{"compound": "cubic PbHfO3", "space_group": "Pm-3m", "method": "PBE+U", "theoretical E_g [eV]": 2.39, "experiment": "PbHfO3 (perovskite, Pbam): band gap = 3.4 eV (optical measurement)"}
{"compound": "tetragonal lead titanate", "space_group": "P4mm", "system": "under biaxial strain of -1% in the (001) plane", "method": "GW (G0W0@LDA)", "theoretical E_g [eV]": 3.51}
{"compound": "Y2GeSiO7", "space_group": "Cm", "method": "GGA-PBE", "theoretical E_g [eV]": 4.57}
{"compound": "Ge5Si7", "space_group": "Cm", "method": "GGA-PBE", "theoretical E_g [eV]": 0.54}
{"compound": "β-sodium disulfide", "method": "LDA (VWN)", "theoretical E_g [eV]": 1.06}
{"compound": "CaSrZr2O6", "space_group": "P4/mmm", "method": "GGA-PBE", "theoretical E_g [eV]": 3.40}
{"compound": "tungsten triselenide (WSe3)", "space_group": "P21/c", "method": "HSE06@PBE", "remark": "doubtful: the k-mesh, or the interpolation on it, may be too coarse", "theoretical E_g [eV]": 0.86}
{"compound": "MoSTe", "space_group": "R3m", "system": "+1.2% biaxial strain in the (0001) plane", "method": "LDA", "theoretical E_g [eV]": 0.28}